With PET-OMAD-S (machine-learned potential), we obtain for Ag₂HgSiS₃Te (Cm, monoclinic) (+2% biaxial strain in the (010) plane, other dimensions held) an energy relative to the unstrained structure of 6.954 meV/atom and a mean in-plane stress σ_∥ (positive = tensile) of 2.293 GPa. With r²SCAN, we obtain for TiNb3W3Al (R3) (-0.75% uniaxial strain along [11-20]) a D(E) averaged from about 0.2 eV below to about 0.2 eV above E_F of 0.555 states/eV per atom, an energy relative to the unstrained structure of 0.755 meV/atom and a uniaxial normal stress (compression negative) of -1.971 GPa. With LDA, we obtain for Ta4Pd3Pt (Fmm2) a D(E) averaged from about 0.2 eV below to about 0.2 eV above E_F of 0.950 states/eV per atom. Measurements on unstrained WO3 (P21/c) find a band gap of 2.8 eV (approximate). With TPSSh, we obtain for tetragonal WO₃ (P4/ncc, tetragonal) (+1.5% uniaxial strain along [001], other dimensions held) a theoretical E_gap of 1.77 eV. Calculations on wolframite-type NiMoO₄ (P2/c, monoclinic) (spins parallel) with LDA yield a net magnetic moment μ of 0.25 Bohr magnetons per atom. With HISS, we obtain for Hg₈SeTe₇ (Pmm2, orthorhombic) an average volume per atom of 33.8 Å³ per atom. With PET-OMat-S (machine-learned potential), we obtain for HfWSi (P-62m, hexagonal) (remark: without LO-TO splitting) a highest phonon wavenumber at q = 0 (without LO–TO splitting) of 427 1/cm. Calculations on Pb2SiC (R3m) with HISS yield a D(E) averaged from about 0.2 eV below to about 0.2 eV above E_F of 0.211 states/eV per atom. With HSE, we obtain for Cd₄SSe₂Te (I-42m, tetragonal) an average volume per atom of 29.5 Å³ per atom. Calculations on Ba₃LaTa₄Ir₄ (I4mm, tetragonal) with r²SCAN yield a mass per unit volume of 10.74 g/cc, an avg. NN distance r_NN of 2.890 angstrom, a unit cell dimension a of 6.442 angstrom, a unit-cell parameter c of 15.23 angstrom and a mean La-site bond distance (CN = 14) of 3.628 angstrom. With GGA-PBEsol, we obtain for MnFe₃Si₄ (R3, rhombohedral) (+1.6% biaxial strain in the (0001) plane, other dimensions held) (remark: doubtful: the smearing may have much effect on the result) a net magnetic moment μ of 0.12 Bohr magnetons per atom. With MACE-MPA-0 (machine-learned potential), we obtain for Fe₃Ni (P4/mmm, tetragonal) a Debye temperature derived from elastic moduli of 430.9 K. In the lab, IrGe (Pnma) shows a formation enthalpy of -66.2 kJ/mol (by direct synthesis calorimetry). With PET-MAD-S 1.6 (machine-learned potential), we obtain for IrGe (Pnma, orthorhombic) an enthalpy of formation of -0.33 eV per atom. Calculations on C₂₀H₁₀N₂ (P-1, triclinic) (at 3 GPa) with TASK yield a CBM effective mass of 2.26 m_0. With r²SCAN, we obtain for Zr₆C₂N (P-31m, trigonal) a D(E) averaged from about 0.2 eV below to about 0.2 eV above E_F of 0.860 states/eV per atom. With r2SCAN+rVV10, we obtain for Sn₄S₃Se (Amm2, orthorhombic) (at 3 GPa) an average volume per atom of 23.1 Å³ per atom. With HISS, we obtain for Pb₃SnZnTe₅ (R3m, rhombohedral) (remark: doubtful: the gap is so narrow that the bands may be crossed or inverted) a theoretical E_g^dir of 0.776 eV. With DD-r2SCANH, we obtain for C10H34N4Na2O22P4 (P-1) a theoretical E_gap of 7.70 eV. Calculations on Fe6CoPt2Ni (P4mm) with SevenNet-l3i5 (machine-learned potential) yield an average volume per atom of 12.6 Å³ per atom. With r2SCAN+rVV10, we obtain for HfAlN (P4/nmm) a D(E) averaged from about 0.2 eV below to about 0.2 eV above E_F of 0.287 states/eV per atom. Calculations on FePd₃B₄ (Pmm2, orthorhombic) (spins 120° spiral) with AM05 (remark: doubtful) yield an energy difference E − E(ferromagnetic start) of -0.168 meV per Fe atom. Calculations on Sr₄GeSeBr₂ (P2/m, monoclinic) (on the lattice of Sr4GeSeI2) with HSE yield an onset of the high-absorption region (α ≥ 10/μm) of 1.761 eV, a 589 nm reflectivity of 24.34 %, a 589 nm refractive index of 2.671, an optical extinction coefficient at a wavelength of 589 nm of 0.802, a 193 nm refractive index of 1.776 and an optical extinction coefficient at a wavelength of 193 nm of 0.977. With r²SCAN, we obtain for Ca₄P₂BrCl (I-4, tetragonal) an enthalpy of formation of -1.55 eV per atom. With PET-MAD-S 1.6 (machine-learned potential), we obtain for Ba2Cd2AsSbF2 (P4mm) (on the lattice of Ba2Zn2AsSbF2) an isotropic shear modulus μ (Hill approximation) of 31.00 GPa, a Young's modulus (Voigt–Reuss–Hill average) of 80.11 GPa, an elastic stiffness constant C11 of 121.5 GPa, an elastic stiffness constant C12 of 42.25 GPa, an elastic stiffness constant C13 of 49.87 GPa and an elastic stiffness constant C33 of 69.48 GPa.